Compound	Symmetry	Case	Theory	Remark	Result	measured
ordered AlSb0.4As0.6	Cm	-	PET-OMAD-S (machine-learned potential)	-	ΔE_f -0.29 eV per atom	-
Pb2AlNbO6	Pmm2	-	M05-2X	-	calculated energy band gap 5.77 eV	-
LiC2O2	C2/m	-	DFT (LDA)	-	calculated E_g (direct) 2.501 eV	-
corundum V2O3	-	-2% isotropic strain within the (10-10) plane	DFT-r2SCAN	doubtful	mean atomic volume 9.9 Å^3/atom	unstrained V2O3 (R-3c): volume 9.88 Å³/atom (diffraction)